DFT results

Measurements on unstrained CdO (rocksalt, Fm-3m) find a highest zone-centre phonon of 262 cm⁻¹ (infrared measurements). CdO (F-43m) (+2% biaxial strain in the (110) plane) was studied in DFT (LDA) (remark: without LO-TO splitting), where its ω_max(Γ) equals 352 cm⁻¹. NiAl (P213) was studied in PET-OMAD-S (machine-learned potential) (remark: without LO-TO splitting), where its ω_max(Γ) equals 388 cm⁻¹. Within Stillinger-Weber (force field), an atomically thin sheet of Mo2SeS3 (remark: without LO-TO splitting) is found to have an ω_max(Γ) of 498 cm⁻¹. zinc-blende HgO was studied in MACE-MPA-0 (machine-learned potential) (remark: without LO-TO splitting), where its ω_max(Γ) equals 166 cm⁻¹. In the lab, Sb2Te3 (rhombohedral, R-3m) at ambient pressure shows a highest zone-centre phonon of 165 cm⁻¹ (Raman spectroscopy). rhombohedral Sb2Te3 (R-3m) (at p = 2 GPa) was studied in PBE+D3 (remark: without LO-TO splitting), where its ω_max(Γ) equals 165 cm⁻¹. Within DFT-PBEsol, wurtzite CdSe (P6_3mc) (remark: without LO-TO splitting) is found to have an ω_max(Γ) of 184 cm⁻¹. When unstrained ZnGeN2 (Pna21) is measured, the highest zone-centre phonon is 785.9 cm⁻¹ (single crystal, polarized micro-Raman). ZnGeN2 (R3m) (-0.8% biaxial strain in the (0001) plane) was studied in PET-OMAD-S (machine-learned potential) (remark: without LO-TO splitting), where its ω_max(Γ) equals 769 cm⁻¹. Within DFT (LDA), rhombohedral Ge3Si (R3m) (biaxial ε∥ = -1.5%, (0001) plane) (remark: without LO-TO splitting) is found to have an ω_max(Γ) of 415 cm⁻¹. Within PET-OMat-S (machine-learned potential), tetragonal Ca2SbVO6 (I4/m) (remark: without LO-TO splitting) is found to have an ω_max(Γ) of 721 cm⁻¹. Measurements on unstrained SiP2O7 (cubic, Pa-3) find a highest zone-centre phonon of 1234 cm⁻¹ (polycrystal, Ag mode, Raman spectroscopy). Within SevenNet-0 (machine-learned potential), SiP2O7 (P63/m) (-1.5% biaxial strain in the (0001) plane) (remark: without LO-TO splitting) is found to have an ω_max(Γ) of 1215 cm⁻¹. Within DFT-PBEsol, orthorhombic Na3BiO4 (Cmmm) (biaxial ε∥ = -1.6%, (001) plane) (remark: without LO-TO splitting) is found to have an ω_max(Γ) of 563 cm⁻¹. tetragonal InAlO3 (I4/mcm) was studied in MACE-MPA-0 (machine-learned potential) (remark: without LO-TO splitting), where its ω_max(Γ) equals 818 cm⁻¹. HgTe2I (Pmma) was studied in PET-MAD-S 1.6 (machine-learned potential) (remark: without LO-TO splitting), where its ω_max(Γ) equals 191 cm⁻¹. Within rev-vdW-DF2, ReMoS4 (P-6m2) (remark: without LO-TO splitting) is found to have an ω_max(Γ) of 452 cm⁻¹. Within DFT-PBEsol, tetragonal InAlP2 (P-4m2) (biaxial ε∥ = -0.5%, (001) plane) (remark: without LO-TO splitting) is found to have an ω_max(Γ) of 415 cm⁻¹. In the lab, unstrained ZnSe (zinc blende, F-43m) shows a highest zone-centre phonon of 205 cm⁻¹ (powder, 300 K, Raman scattering). Within PBEsol+D3, wurtzite ZnSe (P63mc) (-1.2% biaxial strain in the (10-10) plane) (remark: without LO-TO splitting) is found to have an ω_max(Γ) of 242 cm⁻¹. CuAu-ordered InGaSb2 (+1.2% [100] uniaxial strain) was studied in MACE-MPA-0 (machine-learned potential) (remark: without LO-TO splitting), where its ω_max(Γ) equals 192 cm⁻¹. Within DFT (LDA), cubic AgTaO3 (remark: without LO-TO splitting) is found to have an ω_max(Γ) of 598 cm⁻¹. Within DFT-r2SCAN, trigonal Cd3MgZn2O6 (P31m) (+1% [11-20] uniaxial strain) (remark: without LO-TO splitting) is found to have an ω_max(Γ) of 555 cm⁻¹. Within DFT-PBE, PbMgSe2 (P3m1) (on the lattice of PbCdSe2) (remark: without LO-TO splitting) is found to have an ω_max(Γ) of 232 cm⁻¹. Within DFT-r2SCAN, hexagonal Ge3C (P-6m2) (remark: without LO-TO splitting) is found to have an ω_max(Γ) of 783 cm⁻¹. Measurements on Gd2O3 (Ia-3) find a highest zone-centre phonon of 569 cm⁻¹ (powder, Raman). Within MACE-MPA-0 (machine-learned potential), hexagonal Gd2O3 (P-3m1) (remark: without LO-TO splitting) is found to have an ω_max(Γ) of 451 cm⁻¹. Within MACE-MPA-0 (machine-learned potential), TaWC (C2/m) (remark: without LO-TO splitting) is found to have an ω_max(Γ) of 574 cm⁻¹. TaNbN2 (Pmm2) was studied in DFT-PBEsol (remark: without LO-TO splitting), where its ω_max(Γ) equals 588 cm⁻¹.